First-principles data

Compound & Space group & System & Method & Remark & Result & measured \\
\hline
C6Cl4O2 & P21/c & +0.75% biaxial strain in the (001) plane & GAM & doubtful & effective mass of electrons 5.21 mₑ & - \\
RuS$_2$ (ruthenium(IV) sulfide) & P6$_3$/mmc, hexagonal & - & rev-vdW-DF2 & - & bulk elastic modulus 56 GPa & - \\
Al$_2$GaIn$_3$Sb$_6$ & Cm, monoclinic & ordering with Cm symmetry, 50% of pairs unlike & DFT-HSE06 & - & computed bandgap 0.74 eV & - \\
MoSe$_2$ (molybdenum(IV) selenide) & P$\bar{6}$m2, hexagonal & at a pressure of 2 GPa & r2SCAN+rVV10 & - & effective mass of electrons 0.56 mₑ & MoSe2 (1H monolayer, P63/mmc): electron mass = 0.8 m_e (monolayer, temperature dependence of Shubnikov-de Haas oscillation amplitude) \\
Mg$_6$Pb$_2$Se$_4$Te$_3$S & Fmm2, orthorhombic & -2% biaxial strain parallel to (001) & DFT-HSE06 & - & computed smallest valence-to-conduction band gap at the same k-point 2.093 eV; total energy per atom referenced to zero strain 2.703 meV per atom; ⟨σ$_∥$⟩ (tension positive) -0.701 GPa & - \\
Sn$_3$Bi$_2$Sb$_6$ & R3m, rhombohedral & - & DFT-PBEsol & - & D(E) averaged from about 0.4 eV below to about 0.4 eV above E$_F$ 0.405 states/eV per atom & - \\
CrMnHfO$_6$ & P312, trigonal & - & DFT-r2SCAN & - & DOS spin polarization near E$_F$ 100 %; largest local magnetic moment (spin contribution) 2.810 μB & - \\
Ni$_2$PtMn$_3$ & Pmma, orthorhombic & - & TM & - & net spin moment 2.18 μB/atom & - \\
Al$_4$CoRu$_2$ & R$\bar{3}$m, rhombohedral & - & DFT-HSE06 & - & bulk elastic modulus 172 GPa & - \\
SNF$_3$ & Pnma, orthorhombic & - & HSE06+BSE & - & electron–hole binding energy of the lowest direct excitonic state 3.377 eV; first bright exciton energy E$_X$ 2.699 eV; refractive index n at 589 nm with electron-hole interaction 1.652 & - \\
Ni$_3$PtFe$_2$ & P4/mmm, tetragonal & -2.4% biaxial strain parallel to (001) & DFT-PBEsol & - & unit cell dimension a 2.503 Å; lattice parameter c 10.86 Å; ρ$_{calc}$ 11.78 g/cm³; average nearest-neighbor distance 2.483 Å; shortest bond length from Pt to its first coordination sphere 2.503 Å; longest center-to-vertex distance in the Pt coordination polyhedron 2.639 Å & - \\
Ga$_2$NiRh$_3$ & P$\bar{3}$m1, trigonal & uniaxial [1$\bar{1}$00] strain of -1% & DFT-r2SCAN & - & mean lateral strain ε$_{lat}$ 0.319 % & - \\
ZnHgSSe & P2/m, monoclinic & - & DFT-r2SCAN & - & volume per atom 20.1 Å³/atom & - \\
Al$_2$Fe$_2$Si & P$\bar{3}$m1, trigonal & - & MACE-MPA-0 (machine-learned potential) & - & volume per atom 13.3 Å³/atom & - \\
YMnCuP2 & I-4m2 & - & PBEsol+DMFT & not the ground state & largest persistent d-electron local moment in the paramagnet 1.786 μB; largest instantaneous d-electron local moment 2.434 μB & - \\
Co$_2$NbZr$_2$ & Immm, orthorhombic & - & BEEF-vdW & - & D(E) averaged from about 0.2 eV below to about 0.2 eV above E$_F$ 0.982 states/eV per atom & - \\
Co3Cu2Pd2Ni & P-4m2 & on the lattice of Co3Pt2Pd2Ni & DFT-PBEsol & - & net spin moment 0.81 μB/atom & - \\
HfZr2Pt2NiAl3 & Cm & - & DFT-HSE06 & - & computed bandgap 0.00 eV & - \\
La2Au2Cu & C2/m & - & r2SCAN+SOC & - & D(E) averaged from about 0.2 eV below to about 0.2 eV above E$_F$ 0.718 states/eV per atom & - \\
Cu$_2$MgF$_{12}$ & P$\bar{4}$m2, tetragonal & at a pressure of 0.5 GPa & rev-vdW-DF2 & doubtful: the gap is so narrow that the bands may be inverted & effective mass of electrons 0.73 mₑ & - \\
RhHf$_5$ & C2/m, monoclinic & - & MACE-MPA-0 (machine-learned potential) & - & lowest zone-center optical phonon frequency (negative if imaginary) 55.50 1/cm & - \\
ordered Sn$_{1.5}$Ge$_{3.5}$Pb & Cm, monoclinic & - & PET-OMAD-S (machine-learned potential) & - & E$_{form}$ 0.14 eV per atom & - \\
Ti$_2$ZrSr$_3$O$_9$ & P$\bar{3}$m1, trigonal & lattice parameters set to Ba$_3$ZrTi$_2$O$_9$ values & AM05 & - & computed smallest valence-to-conduction band gap at the same k-point 2.251 eV & - \\
Ga$_7$Ag$_2$LaCa$_2$ & R$\bar{3}$m, rhombohedral & - & SevenNet-0 (machine-learned potential) & - & G$_{VRH}$ 14.81 GPa; aggregate Young's modulus Y (VRH) 41.00 GPa; C11 72.91 GPa; C12 48.33 GPa; C13 49.17 GPa; C33 95.67 GPa & - \\
β-dialuminium titanium pentaoxide & - & -2.4% biaxial strain parallel to (001) & rigid-ion Morse (force field) & doubtful: it relaxed to a cell whose proportions differ from the given one's by over 8% & total energy per atom referenced to zero strain 15.62 meV per atom; ⟨σ$_∥$⟩ (tension positive) -10.48 GPa & - \\
ordered Sc$_2$S$_{0.5}$Se$_{2.5}$ & C2/m, monoclinic & uniaxial ε_[100] = +2.4%, ε$_⊥$ = 0 & PET-OMAD-S (machine-learned potential) & - & total energy per atom referenced to zero strain 4.191 meV per atom; uniaxial stress (+ tensile, − compressive) 2.390 GPa & - \\
CoPt5Si3 & I-4m2 & - & PET-OMat-S (machine-learned potential) & - & lowest zone-center optical phonon frequency (negative if imaginary) 69.05 1/cm & - \\
Rh$_3$Sr$_4$P & Pmm2, orthorhombic & - & DFT-r2SCAN & - & volume per atom 27.0 Å³/atom & - \\
Cd3Zn3SeTe5 & P2/m & at 6 GPa & DFT-HSE06 & - & computed bandgap 0.00 eV & - \\
CuPbO$_2$ & Cmmm, orthorhombic & lattice parameters set to CaCuO$_2$ values & N12 & - & D(E) averaged from about 0.2 eV below to about 0.2 eV above E$_F$ 0.319 states/eV per atom & - \\
Pb2FeAsO6 & Fm-3m & - & MS1 & not the ground state & net spin moment 0.50 μB/atom & - \\
Ni$_2$NpGe$_2$ & I4/mmm, tetragonal & - & DFT-r2SCAN & not the ground state & E$_{form}$ -0.53 eV per atom & - \\